Computed values

alpha-quartz SiO2 (P3221), +1% biaxial strain in the (0001) plane; PBE+D4; calculated lowest direct bandgap 6.056 eV; vs experimental value: unstrained SiO2 (P42/mnm): optical gap 8.75 eV (single crystal, 290 K, optical absorption threshold)
MgSnO₂ (P4mm), at 6 GPa; HSE06@PBE; calculated energy band gap 2.16 eV
Zn₄S₂SeTe (Pmm2), -1% biaxial strain in the (010) plane; GGA-PBEsol; average electron effective mass 0.12 m_0
Ba₂ScNbO₆ (P4/mmm); GGA-PBE; volume 14.3 A^3/atom
Pt₆TiSi₂ (P-6), -1% biaxial strain in the (0001) plane; PET-OMat-S (machine-learned potential); E(ε) − E(0) 1.556 meV per atom; half-trace of the in-plane stress tensor (compression negative) -1.687 GPa
Sc2InGa2N5 (R-3m); GGA-PBEsol; average electron effective mass 0.43 m_0
Nb₃Ru₃SnGeSi₂ (Pm); PET-OMat-S (machine-learned potential); isotropic shear modulus μ (Hill approximation) 54.78 GPa; isotropic Young's modulus in the Voigt–Reuss–Hill (VRH) scheme 147.2 GPa; Voigt-Reuss-Hill Poisson ratio ν_VRH 0.344; isotropic aggregate VP 5.390 km/s; S-wave velocity of the polycrystalline material 2.630 km/s; ΘD (elastic) 339.5 K
TiNbSi₄ (F222), +1.6% uniaxial strain along [100]; SevenNet-l3i5 (machine-learned potential); E(ε) − E(0) 2.061 meV per atom; stress along the uniaxial loading direction (positive for tension) 2.794 GPa
MnZnTe₂ (P-4m2); PET-OMat-S (machine-learned potential) (remark: not the ground state); volume 30.7 A^3/atom
Mo2S3Se (P-3m1), +3% biaxial strain in the (0001) plane; LDA; E(ε) − E(0) 26.54 meV per atom; half-trace of the in-plane stress tensor (compression negative) 7.569 GPa
LaLuAl2O6 (P-3m1), at 5 GPa; MACE-MPA-0+D3(BJ) (machine-learned potential); volume 11.9 A^3/atom
WSnS3Se (P3m1); rev-vdW-DF2; N(E) within ~0.2 eV of EF 0.231 states/eV per atom
EuSnN2 (P3m1); SCAN; net spin moment 1.66 μB/atom
Mg4S2SeTe (P3m1); GGA-PBE; hole effective mass mh* harmonically averaged over directions 0.486 m_0; isotropic shear modulus μ (Hill approximation) 15.89 GPa; isotropic Young's modulus in the Voigt–Reuss–Hill (VRH) scheme 42.69 GPa; second-order elastic constant C11 69.34 GPa; second-order elastic constant C12 36.34 GPa
GdY (R-3m), on the lattice of LaY; r²SCAN; N(E) within ~0.2 eV of EF 1.074 states/eV per atom; Fermi-surface average of vF 3.198 10⁵ m/s; spin polarization near EF 49.47 %; largest local magnetic moment (spin contribution) 7.216 Bohr magnetons
Rb₃K₃Ag₂O₂ (P4mm); PBE+D4; E_f -0.48 eV atom⁻¹